Within PBE, GeSi7 (space group R3) (+2.4% biaxial strain in the (0001) plane, other dimensions held) is found to have a theoretical E_g of 0.0 eV.
In2PAs (space group P3m1) was studied in revTPSS, where its theoretical E_g equals 0.2 eV.
the indium gold phosphide In3AuP4 (space group No. 47) was studied in SCAN, where its theoretical E_g equals 0.0 eV.
Within HSE06@PBE, In3GaO6 (space group R3) is found to have a theoretical E_g of 2.6 eV.
Within PBE+U, hafnium titanate (space group No. 115) is found to have a theoretical E_g of 2.9 eV. In the lab, HfTiO4 (orthorhombic, Pbcn) shows an optical gap of 3.42 eV (film, annealed, indirect allowed transition, XPS Hf:Ti 0.38:0.62, optical absorption).
intermetallic Mg2Al5 (space group No. 139) (+1.2% [110] uniaxial strain) was studied in WC, where its theoretical E_g equals 0.0 eV.
Hf2NbO6 (space group P-3m1) (+1.5% uniaxial strain along [1-100], other dimensions held) was studied in PBEsol, where its theoretical E_g equals 0.0 eV.
TiHfCN (space group P4/mmm) (-1.6% biaxial strain in the (100) plane) was studied in WC, where its theoretical E_g equals 0.0 eV.
Within PBEsol, the ruthenium platinum iridium silicide RuPtIr4Si6 (space group No. 121) is found to have a theoretical E_g of 0.0 eV.
Within TPSS, GeSc2Se2Te2 (space group C2) (Imm2 order) is found to have a theoretical E_g of 0.3 eV.
wurtzite-derived magnesium germanium nitride was studied in PBE+D3(BJ), where its theoretical E_g equals 2.7 eV. As measured, MgGeN2 (Pna21) has a band gap of 4.28 eV (film, optical transmittance).
bismuth thiophosphate (space group No. 82) (constrained to the InPS4 lattice) was studied in GW (G0W0@PBE), where its theoretical E_g equals 0.9 eV.